First-principles data

Ba2OTe [R-3m] (under biaxial strain of +0.75% in the (11-20) plane) was studied in r2SCAN, where its calculated energy band gap equals 1.3 eV. Experiment gives unstrained Ba2OTe (P4/nmm) an optical gap of 3.0 eV (approximate value).

Within PBEsol, Ru4Ge3Sn [R3] (under biaxial strain of +1.6% in the (0001) plane) is found to have a total energy per atom referenced to zero strain of 7.591 meV per atom and a mean in-plane normal stress in the tension-positive convention of 5.378 GPa.

Within PBE, SnHf5N8 [R-3m] is found to have an electron band mass of 0.32 m_0.

Within rigid-ion Morse (force field), ZrO2 [P42/nmc] (+3% uniaxial strain along [001]) (remark: doubtful: this method may have relaxed the cell to another structure than the given one; without LO-TO splitting) is found to have an ω_max(Γ) of 719 cm^-1. As measured, unstrained ZrO2 (tetragonal, P42/nmc) has a highest zone-centre phonon of 648 cm⁻¹ (powder, Raman spectroscopy).

Within SevenNet-0 (machine-learned potential), TiRuIr2O8 [Cmm2] ([010] axis strained uniaxially by -1.6%) is found to have a total energy per atom referenced to zero strain of 2.667 meV per atom and an axial stress under uniaxial loading (tensile positive) of -4.929 GPa.

Within PBEsol, titanium orthosilicate [Cmmm] (remark: doubtful) is found to have a low-frequency dielectric constant of 103. Experiment gives Ti0.5Si0.5O2 (alloy) a static permittivity of 23 (sol-gel film calcined at 600 C, 0.5 kHz to 13 MHz, approximate).

Within rigid-ion Morse (force field), Zr3GeO8 [I-42m] is found to have an average volume per atom of 11 Å³ per atom. In the lab, it shows a volume of 10.91 Å³/atom (diffraction).

Within PBE+D3(BJ), LuNbP2I2 [Pm] (under biaxial strain of +4.5% in the (100) plane) is found to have a distance from I to its farthest first-shell neighbor of 3.155 Å and an out-of-plane strain ε_⊥ for the (100) orientation of -2.045 %.